Calculated properties

At the r2SCAN+D3(BJ) level, Hg2Br3I [Pmm2] shows a lattice parameter along the a axis of 4.231 Å, a lattice constant b of 4.315 Å, a c lattice constant of 11.45 Å, a crystal density of 6.098 g/cm³, a nearest-neighbor distance averaged over all atoms of 2.680 Å and an average distance d$_{avg}$ from Br to the 2 nearest atoms of 2.658 Å.
According to r²SCAN, orthorhombic LaPd$_4$Zn [Cmmm, #65] has a lattice parameter along the a axis of 5.552 Å, a lattice constant b of 8.746 Å, a c lattice constant of 4.466 Å, a crystal density of 9.646 g/cm³ and a nearest-neighbor distance averaged over all atoms of 2.669 Å.
According to r²SCAN, tetragonal ordered IrIn$_{0.5}$Ga$_{0.5}$ [P4/mmm, #123] has a lattice parameter along the a axis of 2.995 Å, a c lattice constant of 6.820 Å, a crystal density of 15.44 g/cm³ and a nearest-neighbor distance averaged over all atoms of 2.664 Å.
At the r²SCAN level, tetragonal ordered CdSe$_{0.5}$Te$_{0.5}$ [P-4m2, #115] (-1.5% uniaxial strain along [001]) shows a lattice parameter along the a axis of 4.525 Å, a c lattice constant of 6.232 Å, a crystal density of 5.615 g/cm³, a nearest-neighbor distance averaged over all atoms of 2.717 Å, a minimum first-shell distance around Te of 2.812 Å and a d$_{max}$ from Te to its first coordination shell of 2.812 Å.
According to r²SCAN, cubic Mn$_6$Zn$_2$CN [Fm-3m, #225] has a lattice parameter along the a axis of 7.956 Å, an average distance d$_{avg}$ from C to the 6 nearest atoms of 1.987 Å and an average distance d$_{avg}$ from N to the 6 nearest atoms of 1.991 Å.
According to r²SCAN, Rh2In2Sn [P-3m1] has a lattice parameter along the a axis of 4.459 Å, a c lattice constant of 5.551 Å, a crystal density of 9.628 g/cm³ and a nearest-neighbor distance averaged over all atoms of 2.718 Å.
According to r²SCAN, orthorhombic BaCd$_2$O$_3$ [Immm, #71] has a lattice parameter along the a axis of 3.585 Å, a lattice constant b of 4.602 Å, a c lattice constant of 11.66 Å, a crystal density of 7.079 g/cm³, a nearest-neighbor distance averaged over all atoms of 2.332 Å and an average distance d$_{avg}$ from Cd to the 5 nearest atoms of 2.273 Å.
At the r²SCAN level, Sn3Sb2Se6 [P-31m] shows a lattice parameter along the a axis of 7.083 Å, a c lattice constant of 7.348 Å, a crystal density of 5.584 g/cm³, a nearest-neighbor distance averaged over all atoms of 2.933 Å and an average distance d$_{avg}$ from Sb to the 6 nearest atoms of 2.903 Å.
According to r²SCAN, Rb2KPdCl5F [Cm] has a lattice parameter along the a axis of 9.435 Å, a lattice constant b of 11.10 Å, a c lattice constant of 6.756 Å, a crystal density of 3.113 g/cm³, a nearest-neighbor distance averaged over all atoms of 2.477 Å and a β angle of the conventional unit cell of 129.4 deg.
According to r2SCAN+D3(BJ), monoclinic AgNCO [P2$_1$/m, #11] has a lattice parameter along the a axis of 3.295 Å, a lattice constant b of 6.152 Å, a c lattice constant of 5.608 Å, a crystal density of 4.385 g/cm³, a nearest-neighbor distance averaged over all atoms of 1.422 Å and a β angle of the conventional unit cell of 93.02 deg. When it is measured, a = 5.474, b = 6.378, c = 3.417 Å (neutron powder diffraction, on the paper's own axes) and the density is 4.09 g/cm³ (cyanate).
At the r²SCAN level, trigonal MgCdSSe [P3m1, #156] (at 8 GPa) shows a lattice parameter along the a axis of 4.013 Å, a c lattice constant of 6.568 Å, a crystal density of 4.492 g/cm³, a nearest-neighbor distance averaged over all atoms of 2.429 Å, a minimum first-shell distance around Mg of 2.391 Å and a d$_{max}$ from Mg to its first coordination shell of 2.475 Å.
According to HSE06, rhombohedral Ag$_2$SnGeBr$_6$ [R3, #146] (-3% uniaxial strain along [0001]) has a lattice parameter along the a axis of 7.537 Å, a c lattice constant of 20.19 Å, a crystal density of 4.447 g/cm³, a nearest-neighbor distance averaged over all atoms of 2.673 Å, a minimum first-shell distance around Br of 2.555 Å and a mean transverse normal strain of 0.606 %.
At the HSE06+D3 level, BiSBr [P21/m] (-1.6% biaxial strain in the (100) plane) shows a lattice parameter along the a axis of 6.333 Å, a lattice constant b of 4.027 Å, a c lattice constant of 7.258 Å, a crystal density of 5.761 g/cm³, a nearest-neighbor distance averaged over all atoms of 2.761 Å and a minimum first-shell distance around S of 2.631 Å. In experiments on unstrained BiSBr (Pnma), the density is 6.83 g/cm³ (298 K, X-ray).
According to r²SCAN, orthorhombic ordered NiGe$_{0.5}$Si$_{0.5}$ [Pmn2$_1$, #31] has a lattice parameter along the a axis of 3.392 Å, a lattice constant b of 5.229 Å, a c lattice constant of 5.677 Å, a crystal density of 7.193 g/cm³ and a nearest-neighbor distance averaged over all atoms of 2.294 Å.
According to r²SCAN, trigonal Nb$_2$CuCS$_2$ [P3m1, #156] (-0.5% biaxial strain in the (11-20) plane) has a lattice parameter along the a axis of 3.352 Å, a c lattice constant of 8.959 Å, a crystal density of 6.172 g/cm³, a nearest-neighbor distance averaged over all atoms of 2.219 Å, a minimum first-shell distance around Cu of 2.172 Å and a d$_{max}$ from Cu to its first coordination shell of 2.296 Å.
According to r²SCAN, CsK3AuCl3 [Pm-3m] (-1.5% biaxial strain in the (111) plane) has a lattice parameter along the a axis of 6.601 Å, a crystal density of 3.197 g/cm³, a nearest-neighbor distance averaged over all atoms of 3.301 Å, a minimum first-shell distance around Cl of 3.301 Å, a d$_{max}$ from Cl to its first coordination shell of 3.301 Å and a (111) out-of-plane strain of 1.738 %.
At the r²SCAN level, La4O4TeS [Cmmm] (+1.6% biaxial strain in the (100) plane) shows a lattice parameter along the a axis of 5.685 Å, a lattice constant b of 13.11 Å, a c lattice constant of 5.829 Å, a crystal density of 5.955 g/cm³, a nearest-neighbor distance averaged over all atoms of 2.605 Å and a minimum first-shell distance around La of 2.380 Å.
According to r²SCAN, InGaN2 [R-3m] has a lattice parameter along the a axis of 3.143 Å, a c lattice constant of 15.48 Å, a crystal density of 7.997 g/cm³, a nearest-neighbor distance averaged over all atoms of 2.194 Å, a minimum first-shell distance around In of 2.298 Å and a d$_{max}$ from In to its first coordination shell of 2.298 Å.
According to r²SCAN, tetragonal NbW$_3$ [P4$_2$/mmc, #131] has a lattice parameter along the a axis of 5.120 Å, a c lattice constant of 5.062 Å, a crystal density of 16.13 g/cm³ and a nearest-neighbor distance averaged over all atoms of 2.618 Å.
At the r²SCAN level, V5Mo [Cmmm] shows a lattice parameter along the a axis of 4.246 Å, a lattice constant b of 12.81 Å, a c lattice constant of 3.007 Å, a crystal density of 7.123 g/cm³ and a nearest-neighbor distance averaged over all atoms of 2.564 Å.
According to r²SCAN, YPd2Sn [Fm-3m] (at 5 GPa) has a lattice parameter along the a axis of 6.667 Å, a crystal density of 9.425 g/cm³, a nearest-neighbor distance averaged over all atoms of 2.887 Å, a minimum first-shell distance around Pd of 2.887 Å, a d$_{max}$ from Pd to its first coordination shell of 2.887 Å and a volumetric change of -3.735 %. When YPd2Sn (Fm-3m) at ambient pressure is measured, a = 6.702 Å (diffraction).
According to HSE06, rhombohedral SrAlGaB$_2$O$_7$ [R3, #146] (+1.5% biaxial strain in the (0001) plane) has a lattice parameter along the a axis of 4.993 Å, a c lattice constant of 24.28 Å, a crystal density of 3.022 g/cm³, a nearest-neighbor distance averaged over all atoms of 1.553 Å, a minimum first-shell distance around B of 1.373 Å and a d$_{max}$ from B to its first coordination shell of 1.375 Å.
At the r²SCAN level, rhombohedral ordered Sn$_{0.3}$Ge$_{0.1}$Si$_{0.6}$ [R3m, #160] shows a lattice parameter along the a axis of 4.101 Å, a c lattice constant of 50.51 Å, a crystal density of 4.044 g/cm³ and a nearest-neighbor distance averaged over all atoms of 2.453 Å.
At the PBEsol level, tetragonal Cr$_3$MnSn$_2$ [P4mm, #99] shows a lattice parameter along the a axis of 3.036 Å, a c lattice constant of 8.978 Å, a crystal density of 8.999 g/cm³, a nearest-neighbor distance averaged over all atoms of 2.537 Å and an average distance d$_{avg}$ from Mn to the 4 nearest atoms of 2.475 Å.
According to r²SCAN, Au3Ag4 [Immm] (+3.6% uniaxial strain along [010]) has a lattice parameter along the a axis of 2.845 Å, a lattice constant b of 4.301 Å, a c lattice constant of 20.01 Å, a crystal density of 13.86 g/cm³, a nearest-neighbor distance averaged over all atoms of 2.845 Å and a minimum first-shell distance around Ag of 2.845 Å.
According to r²SCAN, tetragonal Y$_3$ZnIn$_2$ [P4/mmm, #123] has a lattice parameter along the a axis of 3.637 Å, a c lattice constant of 11.41 Å, a crystal density of 6.182 g/cm³, a nearest-neighbor distance averaged over all atoms of 3.170 Å and an average distance d$_{avg}$ from In to the 8 nearest atoms of 3.255 Å.
At the r²SCAN level, β-Si$_3$N$_4$ [P6$_3$/m, #176] (at 3 GPa) shows a lattice parameter along the a axis of 7.575 Å, a c lattice constant of 2.895 Å, a crystal density of 3.238 g/cm³, a nearest-neighbor distance averaged over all atoms of 1.725 Å, a minimum first-shell distance around N of 1.723 Å and a d$_{max}$ from N to its first coordination shell of 1.729 Å. Experiment gives Si3N4 (P63/m) at ambient pressure a density of 3.2 g/cm³ (ceramic, hot-pressed, >95% Si3N4). Experiment gives Si3N4 (β, P63/m) at ambient pressure a = 7.595, c = 2.902 Å (X-ray diffraction).
According to HSE06, hexagonal PbTe [P6$_3$/mmc, #194] (-0.8% uniaxial strain along [11-20]) has a lattice parameter along the a axis of 4.530 Å, a c lattice constant of 7.935 Å, a crystal density of 7.926 g/cm³, a nearest-neighbor distance averaged over all atoms of 3.276 Å, a minimum first-shell distance around Te of 3.276 Å and a d$_{max}$ from Te to its first coordination shell of 3.279 Å. Experimentally, unstrained PbTe (Fm-3m) has a density of 8.16 g/cm³ (given as specific gravity).
According to r²SCAN, cubic MnRhBi [F-43m, #216] has a lattice parameter along the a axis of 6.254 Å, a crystal density of 9.960 g/cm³, a nearest-neighbor distance averaged over all atoms of 2.708 Å and an average distance d$_{avg}$ from Bi to the 4 nearest atoms of 2.708 Å.
At the r²SCAN level, KNa2Au3SbP [R3m] (-0.8% biaxial strain in the (0001) plane) shows a lattice parameter along the a axis of 5.837 Å, a c lattice constant of 20.14 Å, a crystal density of 6.947 g/cm³, a nearest-neighbor distance averaged over all atoms of 2.765 Å, a minimum first-shell distance around Sb of 2.713 Å and a d$_{max}$ from Sb to its first coordination shell of 2.713 Å.
According to r²SCAN, rhombohedral PbSnSSe [R3m, #160] (at 0.5 GPa) has a lattice parameter along the a axis of 4.225 Å, a crystal density of 6.772 g/cm³, a nearest-neighbor distance averaged over all atoms of 2.935 Å, a minimum first-shell distance around Pb of 2.922 Å, a d$_{max}$ from Pb to its first coordination shell of 3.054 Å and a volumetric change of -1.273 %.
According to PBEsol, perovskite-type Sc$_3$BIn has a lattice parameter along the a axis of 4.638 Å, a crystal density of 4.335 g/cm³, a nearest-neighbor distance averaged over all atoms of 2.511 Å and an average distance d$_{avg}$ from In to the 12 nearest atoms of 3.280 Å. As measured, it has a = 4.56 Å (diffraction).